First-principles data

According to GGA-PBE, ZnSc2O4 (Fd-3m) has a volumetric mass density of 4.247 g/cm³, an avg. NN distance rNN of 2.072 Å, a lattice constant a of 8.819 Å and a mean bond length between the Sc site and its 6 nearest neighbours of 2.126 Å.
At the PET-OMat-S (machine-learned potential) level, m-ZrO2 shows a GH of 83.25 GPa, a Young's modulus (Voigt–Reuss–Hill average) of 218.4 GPa, a VRH Poisson's ratio of 0.311, a longitudinal sound speed in the polycrystalline material of 7.326 km s⁻¹, a shear sound speed (polycrystalline) of 3.833 km s⁻¹ and a Debye temperature from elastic constants of 557.0 K. As measured, ZrO2 (P21/c) has a shear modulus of 97 GPa (monoclinic, polycrystal, extrapolated to zero porosity), a Young's modulus of 240 GPa (monoclinic, ceramic) and a Poisson's ratio of 0.3 (monoclinic, ceramic). As measured, ZrO2 (phase not stated) has a longitudinal speed of sound of 7020 m/s (ceramic, sample density 5.70 g/cm3) and a transverse speed of sound of 3660 m/s (ceramic, sample density 5.70 g/cm3).
According to GGA-PBE, orthorhombic In4SbBi3 (Amm2) (+1.6% uniaxial strain along [010], other dimensions held) has an electronic DOS in a window of about ±0.2 eV centered on the Fermi energy of 0.304 states/eV per atom.
At the r2SCAN meta-GGA level, tetragonal Ge5SiN8 (I-4) (remark: without LO-TO splitting) shows a highest optical phonon frequency at Γ of 887 cm^-1.
According to GGA-PBEsol, orthorhombic CrFeRh2 (Pmmm) (remark: doubtful) has a net magnetization of 0.53 Bohr magnetons per atom.
At the GGA-PBE level, tetragonal LaYAl2O6 (P4/mmm) (at 7.5 GPa) shows a dilatation ΔV/V of -3.478 %.
At the GGA-PBEsol level, güggenite (MgCu2O3) (-1.5% biaxial strain in the (001) plane) shows an atomic volume of 9.8 Å^3/atom. In the lab, unstrained MgCu2O3 (Pmmn) shows a volume of 9.94 Å³/atom (diffraction).
According to rev-vdW-DF2, orthorhombic PdAsSe (Immm) (at 10 GPa) has an atomic volume of 17.3 Å^3/atom. Experimentally, PdAsSe (P213) at ambient pressure has a volume of 18.87 Å³/atom (diffraction).
At the GFN1-xTB (tight binding) level, orthorhombic SnSi4C5 (Imm2) (-4.5% biaxial strain in the (001) plane) shows an atomic volume of 11.0 Å^3/atom.
According to GGA-PBEsol, orthorhombic HfPdSi (Pnma) has an atomic volume of 15.7 Å^3/atom. Experiment gives it a volume of 16.05 Å³/atom (diffraction).
According to GGA-PBE, face-centered cubic Co (remark: doubtful) has a VRH Poisson's ratio of 0.293 and a longitudinal sound speed in the polycrystalline material of 6.207 km s⁻¹. When Co (Fm-3m) is measured, the Poisson's ratio is 0.337 (β (fcc), 298 K). When Co (P63/mmc) is measured, the longitudinal speed of sound is 5.73 km/s (298 K).
At the PET-OMAD-S (machine-learned potential) level, ScGa3Al2N6 (P3m1) shows a lowest q = 0 optical phonon frequency ν_opt (minus sign if imaginary) of 70.32 cm^-1.